DFT results

Calculations on matlockite-type BaFCl in P4/nmm, #129 (pressurized to 0.5 GPa) with HSE06@PBE yield a theoretical VBM–CBM gap of 6.85 eV.
With hybrid DFT (HSE06), we obtain for ordered Cd0.5Zn0.5O in P3m1, #156 a theoretical VBM–CBM gap of 1.47 eV.
With DFT (PBE), we obtain for ordered ZnS0.5Te0.5 in R3m, #160 an electron effective mass of 0.12 m_0.
With PBE+rVV10L, we obtain for PbSnNi3S2 in R-3m, #166 (+3% (0001) biaxial strain) a theoretical VBM–CBM gap of 0.00 eV.
Calculations on HfPbCO in P3m1, #156 with rev-vdW-DF2 yield an average volume per atom of 18.6 Å3/atom.
Calculations on In2Ag2Au3Sb3 in C2/m, #12 (in the Au3Ag2In2Bi3 lattice) with DFT (PBEsol) yield a mean nearest-neighbour (NN) spacing of 2.830 Å and a first-shell ⟨d⟩ at the Sb site of 3.324 Å.
With DFT (PBEsol), we obtain for rocksalt indium(III) nitride a bulk elastic modulus of 178 GPa. Experimentally, it has a bulk modulus of 170 GPa.
With DFT (PBEsol), we obtain for NbMo2CN2 in P-6m2 a DOS near EF (about ±0.2 eV) of 0.290 states/eV per atom.